Computed values

## RuNiCu<sub>5</sub>Al in Pmm2, no. 25, at a pressure of 8 GPa
PBEsol results
computed E<sub>g</sub>: 0.0 eV

## AlSe2 in Pa-3
HSEsol results
computed E<sub>g</sub>: 0.0 eV

## LaOsAl<sub>4</sub> in Pmma, no. 51, -1.2% equibiaxial strain in (010)
HSE06 results
computed E<sub>g</sub>: 0.0 eV

## Ba<sub>4</sub>CuAgSc<sub>2</sub>O<sub>8</sub> in I4/mmm, no. 139
SOGGA results
computed E<sub>g</sub>: 0.0 eV

## In<sub>3</sub>GaPSb<sub>3</sub> in Pm, no. 6
HSE06 results
computed E<sub>g</sub>: 0.3 eV

## Sn4Pb2STe5 in P3m1, +3% uniaxial strain along [11-20], other dimensions held
HSE06 results
remark: doubtful: the cells may differ in a second way, such as a distortion that only some of them made, so their differences needn't come from the stated change
computed E<sub>g</sub>: 0.6 eV

## GaAl<sub>3</sub>SbAs<sub>3</sub> in P3m1, no. 156, ε<sub>biax</sub> = +2.4% in the (0001) plane, all other strains zero
SCAN0 results
computed E<sub>g</sub>: 1.3 eV

## Ga<sub>2</sub>Al<sub>4</sub>Sb<sub>5</sub>As in Cm, no. 8
PBEsol results
computed E<sub>g</sub>: 0.5 eV

## Li<sub>2</sub>GeTe<sub>3</sub> in Cm, no. 8, Cm-ordered
HSE12 results
computed E<sub>g</sub>: 1.0 eV

## Hf<sub>3</sub>O in P-31c, no. 163
HSE06 results
computed E<sub>g</sub>: 0.0 eV

## CaIrP in Pmc21
HSE06 results
computed E<sub>g</sub>: 0.0 eV

## CoAu3Ta4 in P-3m1
HSE12s+SOC results
computed E<sub>g</sub>: 0.0 eV

## Sc<sub>4</sub>PdAu<sub>2</sub>Ga in R-3m, no. 166
HSE06 results
computed E<sub>g</sub>: 0.0 eV

## Ag<sub>2</sub>AlInS<sub>2</sub>Te<sub>2</sub> in C2, no. 5
evGW@r²SCAN results
computed E<sub>g</sub>: 1.8 eV

## Ti3VAl2N2 in P-3m1
PBEsol+DMFT results
computed E<sub>g</sub>: 0.0 eV

## Nb<sub>2</sub>SiC in P6<sub>3</sub>/mmc, no. 194
LDA results
computed E<sub>g</sub>: 0.0 eV

## PtCuPTe2 in Cmc21, -1% biaxial strain in the (100) plane
r²SCAN results
computed E<sub>g</sub>: 0.0 eV

## Sn<sub>3</sub>Br<sub>2</sub>I<sub>4</sub> in P-3m1, no. 164, at a pressure of 2 GPa
evGW0@PBEsol results
computed E<sub>g</sub>: 2.3 eV

## Cd<sub>2</sub>Si<sub>2</sub>PAs<sub>3</sub> in C2, no. 5, P1 ordered phase, 67% dissimilar pairs
HSE06 results
computed E<sub>g</sub>: 1.8 eV

## Mg<sub>2</sub>TeS<sub>5</sub> in C2/c, no. 15
MS2 results
computed E<sub>g</sub>: 0.0 eV

## Cu<sub>2</sub>CrSe<sub>4</sub> in Ama2, no. 40
HSE06 results
computed E<sub>g</sub>: 0.0 eV

## LiNi<sub>2</sub> in Pnma, no. 62, lattice parameters set to MgNi<sub>2</sub> values
HSE06 results
computed E<sub>g</sub>: 0.0 eV

## HfTiPtS<sub>6</sub> in Cm, no. 8
HSE06 results
computed E<sub>g</sub>: 1.5 eV

## Ga<sub>2</sub>TeSe in P-3m1, no. 164
HSE12s results
computed E<sub>g</sub>: 1.4 eV
expt.: GaTe0.5Se0.5 (alloy, monoclinic, C2/m): band gap = 1.8 eV (nanostructure, photoluminescence)